Simulation summary

cubic VZr3C4 [Pm-3m] (lattice fixed to that of Zr3TaC4) was studied in PBEsol, where its largest spin moment on one atom equals 0.000 μB, its Poisson's ratio (Hill average) equals 0.201, its longitudinal speed of sound in a polycrystal equals 8.216 km/s, its transverse speed of sound in a polycrystal equals 5.027 km/s and its elastic Debye temperature equals 717.4 K.

trigonal ReSSe [P-3m1] was studied in PBE+D3(BJ), where its volume equals 18 Å³ per atom.

monoclinic Cu5Li3O4 [C2] (lattice fixed to that of In3Cu5O4) was studied in r2SCAN (remark: doubtful: a control may not isolate what it is meant to, or may not be quite as described), where its hole mass (harmonic mean over directions) equals 2.581 m_e.

CuCl2 [R-3m] was studied in PBE+D4, where its density of states within about 0.2 eV of the Fermi level equals 1.118 states/eV per atom, its mean Fermi velocity equals 1.442 10⁵ m/s, its spin polarisation near the Fermi level equals -97.22 % and its largest spin moment on one atom equals 0.511 μB. When CuCl2 (C2/m) is measured, the ordered moment is 0.5 μB (for Cu, at 2 K, by neutron diffraction, on a powder).

cubic lanthanum monoselenide [Fm-3m] (lattice fixed to that of LaS) was studied in LDA, where its bulk modulus equals 130 GPa. Measurements on unstrained LaSe (Fm-3m) find a bulk modulus of 74 GPa (powder, synchrotron X-ray diffraction in a diamond anvil cell).

rhombohedral Nb3BaO6 [R3m] (uniaxial [0001] strain of -0.5%) was studied in PBEsol, where its mean transverse strain equals 0.080 %.

Within PBE, Zn2AsBr [P3m1] is found to have a volume of 28 Å³ per atom.

monoclinic AlInB2N4 [Pm] ((010) biaxial strain, ε∥ = +3%, ε⊥ = 0) was studied in HSE06@PBE, where its computed band gap equals 1.5 eV.

Within PET-MAD-S 1.6 (machine-learned potential), trigonal tellurium is found to have a volume of 37 Å³ per atom. In experiments on it, the volume is 34.00 Å³/atom (diffraction).

Within PBE, hexagonal MoSiC2 [P6_3mc] is found to have a density of 5.237 g/cm³, a mean distance to the nearest neighbour of 1.939 Å, a lattice constant a of 3.112 Å, a lattice constant c of 11.19 Å and a mean distance from the Mo site to its 4 nearest neighbours of 2.057 Å.

trigonal PbSi5C3Ge3 [P3m1] was studied in r2SCAN, where its density of states within about 0.4 eV of the Fermi level equals 0.251 states/eV per atom.

cubic SnBaSO6 [F-43m] was studied in MACE-MPA-0 (machine-learned potential), where its shear modulus (Hill average) equals 87.37 GPa, its Young's modulus (Hill average) equals 210.8 GPa, its elastic constant C11 equals 219.0 GPa, its elastic constant C12 equals 70.08 GPa, its elastic constant C44 equals 97.24 GPa and its Poisson's ratio (Hill average) equals 0.206.

monoclinic Ti3HfSi4 [P2_1/m] (-1.5% (001) biaxial strain) was studied in MACE-MPA-0 (machine-learned potential), where its energy relative to the unstrained cell equals 7.045 meV/atom and its mean in-plane stress, positive in tension equals -4.966 GPa.

Within PET-OMat-S (machine-learned potential), hexagonal AlTi4GeC2 [P-6m2] (-1.2% (0001) biaxial strain) is found to have a volume of 13 Å³ per atom.

Within PET-MAD-S 1.6 (machine-learned potential), Sn4S7Se [R3m] is found to have a volume of 24 Å³ per atom.

TiSn2SiO8 [Cmm2] was studied in PBEsol, where its density equals 5.774 g/cm³, its mean distance to the nearest neighbour equals 1.886 Å, its lattice constant a equals 6.463 Å, its lattice constant b equals 6.491 Å, its lattice constant c equals 6.051 Å and its mean distance from the Ti site to its 6 nearest neighbours equals 1.963 Å.

Within PBE+D3(BJ), hexagonal WTaS2Te2 [P-6m2] is found to have a formation energy of -0.6 eV per atom.

Within PBE, YAuCu4 [F-43m] is found to have a formation energy of -0.3 eV per atom.

trigonal AlGaP2 [P3m1] (uniaxial [11-20] strain of -2%) was studied in r2SCAN, where its volume equals 20 Å³ per atom.

Within SevenNet-l3i5 (machine-learned potential), tetragonal Pt2BaTe3 [P4_12_12] is found to have a formation energy of -0.8 eV per atom.

Within GW (G0W0@PBE), diamond (carbon) (-1% (001) biaxial strain) is found to have a computed band gap of 5.4 eV. As measured, unstrained C (diamond, Fd-3m) has a band gap of 5.48 eV (298 K).

Within r2SCAN, orthorhombic VNiNa2F7 [Imma] is found to have a net magnetic moment of 0.0 μB per atom.

Within EAM (force field), D022 TaAl3 [I4/mmm] (at 8 GPa) is found to have a volume of 16 Å³ per atom. Measurements on TaAl3 (I4/mmm) at ambient pressure find a volume of 15.75 Å³/atom (293 K, diffraction).

Within LDA, tetragonal scandium(III) phosphate [I-4] (remark: without LO-TO splitting) is found to have a highest zone-center phonon frequency of 1101 cm⁻¹.